According to MACE-MPA-0 (machine-learned potential), anatase HfO2 (I41/amd) has a volume of 14.2 Å³/atom. In experiments on HfO2 (P21/c), the volume is 11.53 Å³/atom (diffraction). At the LDA level, PtSTe (P-6m2) shows a density of states within about 0.2 eV of the Fermi level of 0.568 states/eV per atom. According to mBJ, MnGeO₃ (R3c) (external pressure of 7.5 GPa) (remark: not the ground state) has a net moment of 1.00 μB/atom. At the CHGNet 0.3.0 (machine-learned potential) level, Ba₂TiVS₆ (P-3m1) ((11-20) plane strained biaxially by -1.5%) shows a volume of 22.5 Å³/atom. At the PET-OMat-S (machine-learned potential) level, TiTa2NbO8 (C2/m) shows a shear modulus (Hill average) of 88.42 GPa, a Young's modulus (Hill average) of 232.2 GPa, a Poisson's ratio (Hill average) of 0.313, a longitudinal speed of sound in a polycrystal of 6.646 km/s, a transverse speed of sound in a polycrystal of 3.467 km/s and an elastic Debye temperature of 506.4 K. At the LDA level, zinc-blende HgSe (F-43m) ((001) plane strained biaxially by +1.5%) (remark: without LO-TO splitting) shows a top optical phonon of 133 cm-1. Experiment gives unstrained HgSe (F-43m) a highest zone-centre phonon of 133 cm⁻¹ (90 K, Raman scattering). At the SevenNet-0+D3(BJ) (machine-learned potential) level, spinel HgAl₂S₄ (remark: without LO-TO splitting) shows a top optical phonon of 416 cm-1. According to MACE-MPA-0 (machine-learned potential), Li₃Pb (Fm-3m) has a shear modulus (Hill average) of 14.99 GPa, a Young's modulus (Hill average) of 36.69 GPa, an elastic constant C11 of 28.03 GPa, an elastic constant C12 of 19.17 GPa, an elastic constant C44 of 31.75 GPa and a Poisson's ratio (Hill average) of 0.224.